DFT results

tetragonal CaB₂C₂ (#140) by DFT-HSE06 => theoretical band gap 1.00 eV
tetragonal ThPtSi (#109), (103) slab by r2SCAN+rVV10 => surface formation energy 1.87 J m⁻²
RhTeBr (R-3m) by vdW-DF-cx => density 7.16 g/cm3, decomposition energy (negative if stable) -12 meV per atom, density of states at the Fermi level 0.16 per eV per atom
tetragonal TlCuAl₂Te₄ (#119), (001) slab, atoms: as cut by r2SCAN+rVV10 => semilocal ionisation potential IP = E_vac − EV 2.69 eV, depth of the conduction band minimum below the vacuum level in semilocal DFT 1.91 eV
crystal of GaSe grown at anion share 0 and a temperature of 900 °C, with cadmium doping of 10^16.5 per cm³ by r2SCAN (remark: an upper limit) => log10 of the free hole concentration p in cm⁻³ 0.0000
cubic BaRh₂ (#212) by DFT-PBEsol => density 7.79 g/cm3, density of states at the Fermi level 0.76 per eV per atom
cubic Li₃TaTe₄ (#215) by r2SCAN+rVV10 => density 4.27 g/cm3, decomposition energy (negative if stable) 90 meV per atom, atomisation energy per atom 3.64 eV/atom
tetragonal Li₁₃Ta₄O₁₆F (#87) by r2SCAN+rVV10 => theoretical band gap 3.98 eV
monoclinic Ba₂Zn₂ClF₇ (#11) by r2SCAN+U, scaled to measurement => Mn²⁺ emission energy (r2SCAN+U) 1.93 eV
orthorhombic CsLiH₂ (#64) by DFT-r2SCAN => elastic bulk modulus 15 GPa, modulus of rigidity 8 GPa, Young's modulus 20 GPa
monoclinic Li₃Zn₂SbO₆ (#12) by DFT-r2SCAN => density 5.32 g/cm3, decomposition energy (negative if stable) 13 meV per atom, atomisation energy per atom 4.15 eV/atom
H-terminated Si–O–Si(O) surface dimer (one H at each end) by DFT-PBE => strain and steric energy penalty 0.85 eV per dimer
SiC: 4H-SiC with 2 Cl and 1 H added, in charge state +2, structure 57a040 by PBEsol => energy relative to the initial configuration -2.24 eV
hexagonal TbThAl₄ (#191) by DFT-r2SCAN => atomic volume 21.9 Å³/atom
monoclinic BiNbO₃Cl₂ (#12) by HSE06+D3 => E_f -1.81 eV/atom
anion-first AlIn₃P₃As/AlGa₃As₂Sb₂ interface with AlGa₃As₂Sb₂ under −0.5% strain by HSE06 with PBE spin-orbit shift and PBE potential alignment (remark: positive if it keeps its carrier in the second material) => conduction-band offset ΔEc 0.274 eV
tetragonal Cu₄ZrS₄ (#121) by r2SCAN+rVV10 => theoretical band gap 1.87 eV
trigonal AcAlN₂ (#152), (101̄1) slab by r2SCAN+rVV10 (remark: may be polar) => surface formation energy 2.03 J m⁻²
rhombohedral EuThN₂ (#166) by DFT-r2SCAN => atomic volume 17.4 Å³/atom
tetragonal LiBeN (#129) by DFT-r2SCAN => atomic volume 7.2 Å³/atom [experiment: LiBeN (P21/c): volume = 8.58 Å³/atom (diffraction)]
orthorhombic ZrP₂ (#62), (111) slab by DFT-r2SCAN => E_vac − EF 4.27 eV
trigonal Mg₁₀Pd₉Au₂ (#147) by DFT-r2SCAN => E_f -0.68 eV/atom
CH3Si[N(CH3)2]3 at T = 250 °C by B3LYP-D3(BJ) => transition-state energy on oxide 0.36 eV, reaction energy on oxide -0.87 eV
tetragonal ZrVAs (#139), (001) slab by r2SCAN+rVV10 => surface formation energy 1.86 J m⁻²